DFT results

Task: estimate the LDA result for Al5P2AsN2 (I-4m2) (at 6 GPa).
Answer: static ε_r 12.2

Task: estimate the r²SCAN result for CuAsS (P-3m1) (remark: without LO-TO splitting).
Answer: top zone-centre optical mode 364 cm-1

Task: estimate the PET-OMat-S (machine-learned potential) result for LaHfRh2 (P4/mmm).
Answer: bulk elastic modulus 118 GPa

Task: estimate the mBEEF result for SnGe (P63mc) (-1% uniaxial strain along [0001]).
Answer: calculated energy gap 0.00 eV

Q: What does r²SCAN give for Al7As5Sb2 (R3m)?
A: The frequency of the lowest Γ-point optical mode (negative values denote imaginary frequencies) is 37.49 cm-1.

Q: What does r2SCAN+D3(BJ)-ATM give for thortveitite (Sc2Si2O7) (C2/m) (-3% biaxial strain in the (100) plane)?
A: The atomic volume is 11.0 Å3/atom.
In experiments on unstrained Sc2Si2O7 (C2/m), the volume is 11.47 Å³/atom (diffraction).

Task: estimate the HSE result for Cd5S2Te3 (I-4m2) (remark: doubtful: it includes the strain energy of another functional's geometry).
Answer: enthalpy of formation -0.65 eV atom⁻¹

Q: What does optB88-vdW give for HfSe (P6_3/mmc) (remark: doubtful)?
A: The density of states within about 0.2 eV of the Fermi energy is 0.353 states/eV per atom and the avg. Fermi velocity v_F is 4.201 10⁵ m/s.

Q: What does rVV10 give for Li2TeIBr5 (Cm) (-1% uniaxial strain along [100])?
A: The atomic volume is 28.9 Å3/atom.

Task: estimate the r²SCAN result for Ba4SiGeO8 (Pmn2_1) (at 16 GPa).
Answer: frequency of the lowest Γ-point optical mode (negative values denote imaginary frequencies) 71.06 cm-1

Q: What does SevenNet-0+D3(BJ) (machine-learned potential) give for BaSrZn2O4 (Pmn2_1)?
A: The enthalpy of formation is -2.15 eV atom⁻¹.

Task: estimate the GGA-PBEsol result for Mg3CuAl3Ge2 (P-62m).
Answer: enthalpy of formation -0.19 eV atom⁻¹